First-principles data

We ran GGA-PBEsol on Cd3HgSTe3 in R3m and found that its VRH shear modulus G is 14.23 GPa, its Hill-averaged Young's modulus is 38.57 GPa, its elastic stiffness constant C11 is 66.75 GPa, its elastic stiffness constant C12 is 34.17 GPa, its elastic stiffness constant C13 is 30.86 GPa and its elastic stiffness constant C33 is 73.23 GPa.
We ran r²SCAN on ScTe in P63/mmc (at 1.5 GPa) (remark: without LO-TO splitting) and found that its highest-frequency Γ mode without LO–TO splitting is 228 cm⁻¹.
We ran GGA-PBEsol on orthorhombic Rh2Ru in #71 (on the lattice of Rh2Ni) and found that its average DOS within approximately ±0.2 eV of the Fermi level is 0.859 states/eV per atom and its avg. Fermi velocity vF is 5.298 10⁵ m/s.
We ran GGA-PBEsol on rhombohedral ZnIn2SiO6 in #148 and found that its volume is 10.4 Å3/atom.
We ran HSE on Be2SnGeAs4 in I-4 (+2% biaxial strain in the (001) plane) and found that its calculated smallest valence-to-conduction band gap at the same k-point is 1.496 eV, its strain-induced change in total energy is 6.942 meV/atom and its average in-plane normal stress (+ tensile, − compressive) is 2.589 GPa.
We ran r2SCAN+D3(BJ)+SOC on orthorhombic SrZnGa in #44 and found that its average DOS within approximately ±0.2 eV of the Fermi level is 0.413 states/eV per atom.
When orthorhombic W2IrPt in #47 is calculated with r2SCAN+SOC, the average DOS within approximately ±0.2 eV of the Fermi level is 0.525 states/eV per atom, the avg. Fermi velocity vF is 4.710 10⁵ m/s and the E − E(Pmm2) is 38.43 meV/atom.
When orthorhombic LaYRu2Co2B4 in #21 (-0.75% uniaxial strain along [100]) is calculated with r²SCAN, the average DOS within approximately ±0.2 eV of the Fermi level is 0.260 states/eV per atom, the strain-induced change in total energy is 0.802 meV/atom and the uniaxial stress (tension positive) is -2.337 GPa.
When monoclinic CdSnGeZnO4 in #6 is calculated with r2SCAN+D3(BJ), the calculated smallest valence-to-conduction band gap at the same k-point is 1.222 eV.
When NbWTiC3 in Amm2 is calculated with LAK, the volume is 11.2 Å3/atom.
We ran HSE on orthorhombic NbMoN in #31 and found that its formation energy is -0.62 eV/atom.
When MoPtNi2 in I4/mmm is calculated with GAM, the average DOS within approximately ±0.2 eV of the Fermi level is 0.872 states/eV per atom, the avg. Fermi velocity vF is 3.119 10⁵ m/s and the E − E(I-4m2) is 43.49 meV/atom.
We ran r2SCAN+SOC on Hf2ZnGa3 in R-3m and found that its formation energy is -0.44 eV/atom.
When Bi4O7 (P-1) is measured, the volume is 15.47 Å³/atom (diffraction). We ran r2SCAN-L on triclinic Bi4O7 in #2 and found that its volume is 15.7 Å3/atom.
When Ba4Si2SeS7 in P1 is calculated with GGA-PBEsol, the one-third of the trace of the high-frequency dielectric tensor is 5.216 and the direction-averaged n(0) is 2.284.
We ran MACE-MPA-0+D3(BJ) (machine-learned potential) on Bi3SbTe6 in Pm and found that its volume is 33.4 Å3/atom.